Calculated properties

formula  symmetry  case  functional  remark  result  experimental value
W5Mo7  C2/m  Mn substituting for W (next to 6 Mo and 2 W), 1 in 15  PET-OMat-S (machine-learned potential)  -  substitutional energy 0.6 eV  -
V$_{4}$Rh(010) slab  C2/m  4.1 Å film  HSE06 hybrid DFT  doubtful: it includes the strain energy of another functional's geometry  γ$_{surf}$ 2.7 J m⁻²  -
Ra4TeSH4  Cmmm  -  r2SCAN meta-GGA  -  V/N 28 Å³ per atom  -
mercury monoxide (HgO)  P3$_{2}$21  -  r2SCAN+D3(BJ)  -  cell length a 3.588 angstrom; c-axis lattice parameter 8.761 angstrom  a = 3.577, c = 8.681 Å (diffraction)
Fe$_{3}$Ni$_{4}$Al  I4/mmm  -  HISS  -  net magnetization 1.4 μB/atom  -
CaPt$_{4}$Au$_{8}$  C2/m  neutral Au vacancy (next to 5 Au, 1 Ca and 4 Pt), 26-atom cell, from the pure elements  HSE06 hybrid DFT  doubtful: it includes the strain energy of another functional's geometry  energy of formation 0.8 eV  -
RuSn  Pm-3m  (110) surface, 9.0 Å film  r2SCAN meta-GGA  doubtful  work function φ 4.6 eV  -
HfTi$_{5}$In$_{6}$  Immm  neutral In vacancy (next to 1 Hf, 4 In and 7 Ti), 36-atom cell  r2SCAN meta-GGA  -  density of states within about 0.4 eV of the Fermi energy 0.802 states/eV per atom  -
chalcopyrite copper aluminum selenide  I-42d  Bi-on-Al substitution, 1 in 8  HSE06 hybrid DFT  -  calculated largest gap near E$_{F}$ 1.862 eV; calculated E$_{LUMO}$ − E$_{HOMO}$ 1.862 eV  undoped CuAlSe2 (chalcopyrite, I-42d): band gap 2.67 eV
L10 FeNi  P4/mmm  -  DFT-LDA  -  net magnetization 1.5 μB/atom  Fe0.5Ni0.5 (alloy, Fm-3m): saturation moment per atom 1.56 μB (single crystal, 300 K, disordered, volume magnetization)
PrTeCl  P4/nmm  Se-on-Cl substitution, 25% Se  HSEsol  doubtful: the k-mesh, or the interpolation on it, may be too coarse  total spin moment m$_{s}$ of the cell 7.75 μ_B  -
Ba$_{3}$W$_{2}$O$_{9}$  R-3m  Ca-on-Ba substitution (site 1 of 2), 1 in 12  DFT (PBEsol)  -  substitutional energy 0.5 eV  -
NaLi$_{2}$CrO$_{4}$  I-42m  Ca-on-Na substitution, 1 in 4  r2SCAN+rVV10  -  total spin moment m$_{s}$ of the cell 5 μ_B; largest on-site spin moment 1.190 μ_B  -
MgRh4Zn2In  P4/mmm  Al substituting for Mg, 1 in 4  r2SCAN meta-GGA  -  cell length a 4.327 angstrom; c-axis lattice parameter 6.126 angstrom; average distance from the impurity site to the 8 nearest atoms 2.569 angstrom; change in cell volume per atom -0.603 %  -
Sc3NiC4  Immm  (100) surface, 5.1 Å film  HSE06 hybrid DFT  -  work function φ 3.7 eV  -
BaCaSn(010) slab  Pnma  7.9 Å film  HSE06 hybrid DFT  -  ionisation energy 3.3 eV  -